monoclinic tungsten trioxide in P21/c, -1% strain applied along the [100] axis; PBE; volume 14.3 Å³/atom; vs experiment: unstrained WO3 (P21/c): volume = 13.24 Å³/atom (diffraction)
monoclinic tellurium (Te) in C2/m; PBE+D3(BJ); density of states within about 0.4 eV of the Fermi level 0.519 states/eV per atom; energy relative to the Pm-3m structure 2.89 meV/atom
monoclinic Co2 Ni2 Pt1 Si3 in Pm, using the Co2Ni2GeSi3 cell parameters; PBE; net magnetic moment 0.11 μB/atom
tetragonal magnesium chloride (MgCl2) in P42/mnm, biaxially strained by +1% in the (001) plane; SCAN; volume 21.8 Å³/atom; vs experiment: unstrained MgCl2 (P-3m1): volume = 22.68 Å³/atom (diffraction)
orthorhombic Cu1 O3 Pb1 Sr1 in Imm2, external pressure of 2.5 GPa; PBEsol; lattice constant a 3.473 Å; lattice constant b 3.910 Å; lattice constant c 12.57 Å; density 7.907 g/cm³; mean distance to the nearest neighbour 2.118 Å
PbTiO2Te in Pmm2; PBEsol; formation energy -1.53 eV/atom
rhombohedral ordered Cd0.5Hg0.5S0.5Se0.5 in R3m, -1.5% strain along [0001], no Poisson relaxation; MACE-MPA-0 (machine-learned potential); lowest optical phonon at the zone centre (negative if imaginary) 24.71 cm⁻¹
trigonal Mg6 S4 Se1 Te1 in P3, biaxially strained by -1.2% in the (0001) plane; PBEsol; mean electron effective mass 0.23 m_e
triclinic Na4 O5 Te1 in P-1; PBEsol; lattice constant a 5.706 Å; lattice constant b 5.739 Å; lattice constant c 8.534 Å; density 4.028 g/cm³; mean distance to the nearest neighbour 2.094 Å; shortest distance from O to its first shell of neighbours 1.911 Å; vs experiment: a = 5.563, b = 5.714, c = 8.462 Å (on the paper's own axes)
orthorhombic Hf1 O8 Sn3 in Cmmm; LDA; theoretical band gap 1.51 eV
Co4GeSi3 in P21; PBE (remark: doubtful); density of states within about 0.4 eV of the Fermi level 0.379 states/eV per atom
tetragonal B2 Ge1 Lu1 Ni2 in I4/mmm; PBEsol; theoretical band gap 0.00 eV
monoclinic ordered Si0.5Ge2.5N4 in Pm, +1.5% strain applied along the [001] axis; PBEsol; mean electron effective mass 0.29 m_e
MgZn in Pm-3m, at 5 GPa; PBEsol; lattice constant a 3.175 Å; density 4.653 g/cm³; mean distance to the nearest neighbour 2.750 Å; shortest distance from Mg to its first shell of neighbours 2.750 Å; longest distance from Mg to its first shell of neighbours 2.750 Å; change in volume -7.239 %
trigonal Re1 S3 Ta1 Te1 in P3m1; PBE+D3(BJ); volume 19.7 Å³/atom
rhombohedral ordered Ga0.8Al0.2P in R3m; r2SCAN; mean electron effective mass 0.35 m_e
LiBi6Se8 in R-3; PET-OMAD-S (machine-learned potential) (remark: without LO-TO splitting); highest zone-center phonon frequency 213 cm-1
rhombohedral Al1 O4 Sc1 Zn1 in R3m, biaxially strained by -3.6% in the (0001) plane, cell otherwise fixed; PW91; theoretical smallest direct gap 3.714 eV
monoclinic ordered In0.5Al0.5As0.5Sb0.25P0.25 in Pm, biaxially strained by -1% in the (100) plane; PBE; longest distance from P to its first shell of neighbours 2.628 Å; strain normal to the (100) plane 0.993 %
orthorhombic Co3 Fe5 Ni1 Pt1 in Amm2, biaxially strained by +1% in the (001) plane; PET-OMat-S (machine-learned potential); volume 11.8 Å³/atom
cubic In1 Nb1 O6 Sr2 in Fm-3m; PBE; volume 14.0 Å³/atom; vs experiment: In1 Nb1 O6 Sr2 (P21/c): volume = 13.35 Å³/atom (diffraction)
Ca2ZrTiO4S2 in I4mm; PBE (remark: doubtful); mean electron effective mass 0.91 m_e
PbSn4Te5 in I4/mmm; LDA (remark: doubtful: the gap is so narrow that the bands may be crossed or inverted); theoretical smallest direct gap 0.044 eV
orthorhombic tantalum pentoxide (Ta2O5) in Cmmm, biaxially strained by +2.25% in the (001) plane; PET-MAD-S 1.6 (machine-learned potential); volume 14.4 Å³/atom; vs experiment: unstrained Ta2O5 (Pmmm): volume = 12.73 Å³/atom (diffraction)